Computed values

Ba2LaAu2Zn in P4/mmm, No. 123 by DFT (r2SCAN) -> bulk modulus K 38 GPa
CsTl3Sn4S6 in P2_1, No. 4 by DFT (r2SCAN) -> net spin moment 0.00 μB/atom
Fe2GaAs2 in Pm, No. 6 by DFT (r2SCAN) -> heat of formation 0.04 eV/atom
HfZn5 in F-43m, No. 216 by DFT (r2SCAN) -> calculated density 9.05 g cm⁻³, ΔE vs. competing phases 208 meV per atom, crystal binding energy relative to isolated atoms 2.27 eV/atom, electronic density of states at the Fermi level N(E_F) 0.38 per eV per atom
Cs2Rb2Te3S3 in P1, (2-10) surface by r²SCAN+rVV10 -> surface energy σ 0.30 J m-2
HgS (mercury sulfide) in Pnma, No. 62, temperature: 600, carriers: electrons, doping: 19 by DFT (r2SCAN) -> thermoelectric power factor (PF) anisotropy ratio, best/worst axis, with electron doping optimised for the best axis (AMSET, T = 600 K) 9.6, zT_max (n-type, 600 K, assumed κ_lat) 0.48, electron deformation potential 2.2 eV, ion-clamped dielectric constant passed to AMSET 6.3, ε_static as supplied to AMSET 14.2, effective polar-mode energy E_po 18 meV
calcite lutetium borate by PBE0 (remark: without LO-TO splitting) -> maximum zone-center phonon frequency (no LO-TO splitting) 1269 cm-1
BaMgCdBiSb (11-1) surface in P2/m, No. 10 by DFT (r2SCAN) -> surface energy σ 0.34 J m-2
Na4NiO3 in Cc, No. 9, temperature: 300 by Boltzmann equation in r²SCAN+U -> average phonon linewidth-to-frequency ratio at 300 K from the Boltzmann transport equation with r2SCAN+U 4.70 %, wave-like tunneling fraction of the lattice thermal conductivity at 300 K from the Boltzmann transport equation with r2SCAN+U 38.00 %
Hf4SbN4Br2 in R-3m, No. 166 by r²SCAN+rVV10 -> computed E_gap 0.00 eV
KBa2CoO4(O2) in Ibam, No. 72 by r²SCAN+U -> max. atomic moment 2.93 μB, J_s 0.00 T, energy of the lowest non-ferromagnetic order relative to the ferromagnetic state -7.9 meV per magnetic atom
CuNb2BSe2 in P3m1, No. 156 by DFT (r2SCAN) -> bulk modulus K 138 GPa
HfBi in P4/nmm, No. 129 by DFT (r2SCAN) -> bulk modulus K 34 GPa
VSi2 in F222 by DFT (r2SCAN) -> G-modulus 156 GPa, elastic modulus 366 GPa; vs expt.: VSi2 (P6222): shear modulus 147.9 GPa (single crystal, Hill average of measured single-crystal elastic constants), Young's modulus 342.6 GPa (single crystal, Hill average of measured single-crystal elastic constants)
W (tungsten) by DFT (r2SCAN) -> bulk modulus K 321 GPa; vs expt.: bulk modulus 311 GPa (bcc, single crystal, 300 K, adiabatic)
GeTe3 in R-3m, No. 166 by vdW-DF3-opt2 -> calculated density 6.56 g cm⁻³, electronic density of states at the Fermi level N(E_F) 0.644 per eV per atom
LiCuTe (101) surface in I-4c2, No. 120 by DFT (r2SCAN) -> surface energy σ 0.44 J m-2
Sm7Mn9O28 in Pm, No. 6, temperature: 300 by Boltzmann equation in r²SCAN+U -> r2SCAN+U average phonon linewidth-to-frequency ratio at 300 K 4.4 %, wave-like tunneling fraction of the lattice thermal conductivity at 300 K from the Boltzmann transport equation with r2SCAN+U 41.56 %
Pb2LaCu3O7 in Pmmm, No. 47, double counting: following, kelvin: 600 by r²SCAN+DMFT at 600 K -> magnetic-ion contribution to the states at the poorer edge of the DMFT gap (0 if there is no gap or a wide band sets it) 0.00 %
TlSc2InTe3Se in R3m, No. 160 by DFT (r2SCAN) -> average volume per atom 29.9 Å3/atom
alpha-Zn3P2 in P42/nmc by DFT (r2SCAN) -> G-modulus 39 GPa, elastic modulus 100 GPa; vs expt.: Young's modulus 98 GPa (polycrystal, ultrasonic wave velocities)
K2Pd3Te4 in P6_222, No. 180 by hybrid DFT (HSE06) -> computed smallest valence-to-conduction band separation at the same k-point 1.14 eV, computed band-gap energy (incl. SOC) 0.96 eV, calculated density 5.41 g cm⁻³, ΔE vs. competing phases -35 meV per atom
Rb2MgGeO4 in Pca2_1, No. 29 by hybrid DFT (HSE06) -> computed E_gap 5.26 eV
SrAg6Al4Ge2O12 in C2/m, No. 12 by DFT (r2SCAN) -> lowest intraband plasma frequency over all polarization directions 0.06 eV, largest principal plasma frequency 4.48 eV, plasma energy along the a direction 4.47 eV, ħω_p,b 4.48 eV, Drude plasma frequency for E ∥ c 1.00 eV, rms Fermi velocity 14.09 10⁵ m/s